DFT results

| Compound | Space group | Case | measured | Functional | Remark | Calculated band gap [eV] |
|---|---|---|---|---|---|---|
| Sr2ZnO2Br2 | No. 12 | -0.5% biaxial strain parallel to (100) | - | B3LYP+SOC | - | 5.48 |
| Ta3W2Cu | P4/mmm | - | - | r2SCAN+rVV10 | - | 0.00 |
| cristobalite-type PNO | No. 24 | - | - | HSE06 hybrid DFT | - | 6.80 |
| TlKF2 | R-3m | - | - | DFT-LDA | - | 3.15 |
| Li2SrTiO4 | I-42m | on the lattice of Li2BaTiO4 | - | BEEF-vdW | - | 4.57 |
| CaCd2ZnTe4 | R3m | - | - | HSE06 hybrid DFT | - | 1.79 |
| BaAuZn2Si | No. 107 | - | - | HSEsol+SOC | - | 0.00 |
| Zr2AlB6 | R-3m | - | - | HSE06 hybrid DFT | - | 0.00 |
| CaSF | No. 12 | - | - | DFT (PBEsol) | doubtful: it relaxed to a cell whose proportions differ from the given one's by over 8% | 1.85 |
| Ca3Al4Ga2 | No. 189 | - | - | r2SCAN+rVV10 | - | 0.00 |
| YAuNiGe2 | No. 119 | using the YCuNiGe2 cell parameters | - | DFT-LDA | - | 0.00 |
| MgZn2O3 | I-4m2 | +2% biaxial strain in the (001) plane, other dimensions held | MgZn2O3 (alloy, P63mc): band gap 3.99 eV (film, optical transmission) | HSE06 hybrid DFT | - | 3.06 |